PBEsol gives an ultrathin sheet of W₂MoS₅Se (uniaxially strained by +1% along a shortest lattice vector, transverse dimensions unchanged) a strain energy of 1.213 meV atom⁻¹ and a uniaxial stress as force per unit width (positive for tension) of 1.403 N/m.

MACE-MPA-0 (machine-learned potential) gives GaAs (gallium arsenide) (-1% (110) biaxial strain) a wavenumber of the lowest-lying optical phonon at the Brillouin zone centre (negative if imaginary) of 250.9 cm-1.

PET-OMAD-S (machine-learned potential) predicts that MgZnO2 [R3m] (-2.25% biaxial strain in the (10-10) plane) has a wavenumber of the lowest-lying optical phonon at the Brillouin zone centre (negative if imaginary) of 113.0 cm-1.

PBEsol predicts that full-Heusler TiFe₂Sn (-1.5% equibiaxial strain in (001), other strain components zero) (remark: doubtful) has a near-Fermi-level density of states (DOS, window half-width ≈ 0.2 eV) of 0.129 states/eV per atom.

WC gives TiMoCo2 [Fm-3m] a near-Fermi-level density of states (DOS, window half-width ≈ 0.2 eV) of 0.806 states/eV per atom, a mean Fermi speed of 2.953 10⁵ m/s, a spin polarization P close to the Fermi level of 37.17 % and a maximum site-projected spin moment of 1.414 μB.

PBEsol gives La₃AlO₆ [#155] a cell volume per atom of 15.0 Å³ per atom.

PBE predicts that Ba₃Bi₂O₆ [#139] has a directionally averaged hole effective mass (harmonic mean) of 0.202 m₀.

Measurements on unstrained TiZrO4 (alloy, Pbcn) find a highest zone-centre phonon of 799 cm⁻¹ (Raman spectroscopy). PW91 gives TiZrO4 [Cmmm] (on the lattice of HfZrO4) (remark: without LO-TO splitting) a highest-frequency Γ mode without LO–TO splitting of 680 cm-1.

LAK gives Sn₃SiO₈ [#148] a CBM effective mass of 0.22 m₀.

PET-OMat-S (machine-learned potential) predicts that TiWZn₆ [#123] (+1% (001) biaxial strain) has a strain energy of 1.627 meV atom⁻¹ and a mean in-plane stress (negative in compression) of 1.761 GPa.

Experimentally, Mg2Ge (Fm-3m) has a shear modulus of 46.8 GPa (Voigt average from measured stiffnesses), a C11 of 117.9 GPa (sound velocities), a C12 of 23 GPa (sound velocities) and a C44 of 46.5 GPa. MS2 gives antifluorite Mg2Ge [Fm-3m] a Voigt–Reuss–Hill shear modulus of 45.93 GPa, a polycrystalline Young's modulus (Hill) of 107.8 GPa, a stiffness matrix element C11 of 117.0 GPa, a stiffness matrix element C12 of 24.10 GPa and a stiffness matrix element C44 of 45.59 GPa.

PBE+D3(BJ) predicts that WMoSe4 [Pmma] (+0.5% biaxial strain in the (001) plane) has a longest Mo bond length in the first coordination shell of 2.531 angstrom and a strain component in the direction normal to (001) of -0.132 %.